Computed values

| Compound | Space group | Case | Functional | Remark | Result | measured |
|---|---|---|---|---|---|---|
| Ca4InSb | P4/mmm | - | r2SCAN | - | lattice constant a 5.345 angstrom; length of lattice vector c 7.525 angstrom | - |
| Ta2MoS5Se | Cm | - | rev-vdW-DF2 | - | calculated bandgap 0.0 eV | - |
| CoNbGe2 | P4/nmm | (100) surface, 9.2 Å film | LDA | - | DOS within ~0.2 eV of E_F 0.646 states/eV per atom | - |
| BaBi2F12 | P-1 | sheet, N = 2 layers | HSE06+D3(BJ) | doubtful | hole effective mass (harmonic mean over directions) 5.539 m_e | - |
| CSnTi3 | C2/m | titanium-site tungsten (W_Ti) (site 2 of 2), on 1 of 18 sublattice sites | optB88-vdW | - | DOS within ~0.4 eV of E_F 0.932 states/eV per atom | - |
| AlGaInN3 | P63mc | indium-site titanium (Ti_In), on 1 of 8 sublattice sites | N12 | - | calculated width of the largest electronic gap close to E_F 0.915 eV; calculated E_gap (HOMO-LUMO) 0.000 eV | - |
| Al4Co2PtRu | C2/m | cobalt-site zinc (Zn_Co), on 1 of 8 sublattice sites | r2SCAN | doubtful | lattice constant a 5.846 angstrom; lattice parameter b 11.51 angstrom; length of lattice vector c 3.031 angstrom; mean dopant–neighbour distance over the 8 closest atoms 2.593 angstrom; change in cell volume per atom 1.929 % | - |
| As2PTe3Y6 | P-1 | neutral phosphorus interstitial (P_i), 36 atoms/cell | MS-B86bl | - | DOS within ~0.4 eV of E_F 0.313 states/eV per atom | - |
| NiAu6Cu5 | Immm | - | EAM (force field) | - | lowest optical phonon frequency at Γ (imaginary shown as negative) 56.03 1/cm | - |
| Mo2NbW | F-43m | tungsten-site titanium (Ti_W), on 1 of 8 sublattice sites | PBEsol | - | substitutional energy -0.3 eV | - |
| Cu5In | Cmmm | - | PBEsol | - | calculated bandgap 0.0 eV | - |
| ordered Mg0.5Cd0.125Hg0.125Zn0.25Se | Pm | - | HSE06 | - | mean Hg–neighbor distance (4 nearest neighbors) 2.646 angstrom; mean Cd–neighbor distance (4 nearest neighbors) 2.631 angstrom | - |
| Al4GaIn2P7 | Imm2 | indium-site cadmium (Cd_In), on 1 of 4 sublattice sites | r2SCAN+rVV10 | - | substitutional energy 1.3 eV | - |
| AlHfPd6 | P4/mmm | hafnium-site scandium (Sc_Hf), on 1 of 4 sublattice sites | HSE06 | - | substitutional energy 0.3 eV | - |
| RuCu | P-6m2 | (11-20) surface, 5.2 Å film | r2SCAN | - | WF 4.4 eV | - |
| CaIrO3 | Cmcm | (110) surface, 12.1 Å film | GAM | doubtful: it includes the strain energy of another functional's geometry | γ_surf 1.3 J/m^2 | - |
| CdHg5Te6 | P3m1 | - | r2SCAN | - | lattice constant a 4.649 angstrom; length of lattice vector c 22.76 angstrom | - |
| breyite (monocalcium silicate) | P-1 | - | TM | - | formation enthalpy -3.1 eV per atom | formation enthalpy -1635 kJ/mol (298 K, Kubaschewski's thermochemical tables) |
| half-Heusler CuMgSb | F-43m | neutral antimony interstitial (Sb_i), 24 atoms/cell | r2SCAN | doubtful: a label or description may not fit the structure that was computed | DOS within ~0.4 eV of E_F 0.222 states/eV per atom | - |
| CaMgYZn | P4mm | (110) slab, 10.1 Å thick | r2SCAN | - | average nearest-neighbor distance 3.054 angstrom; extent of the slab's atomic coordinates along the surface normal 8.079 angstrom; min. internuclear distance 2.911 angstrom | - |
| KNaRbSb | F-43m | - | PBEsol | - | hole effective mass (harmonic mean over directions) 0.276 m_e; G_H 8.20 GPa; Young's modulus (Voigt–Reuss–Hill average) 21.10 GPa; elastic tensor component C11 26.08 GPa; elastic tensor component C12 11.69 GPa | - |
| Heusler Ag2InTm | - | - | HSE06 | - | net magnetic moment μ 0.4 Bohr magnetons per atom | - |
| Au2Ga5 | - | (001) film, about 10 Å thick (on the ordered crystal's own axes), with Hg for the outermost Au | r2SCAN | - | DOS within ~0.2 eV of E_F 0.366 states/eV per atom | - |
| CuInO3 | R3m | (11-20) slab, 5.1 Å thick | PBEsol | - | valence band maximum below the vacuum level 5.8 eV | - |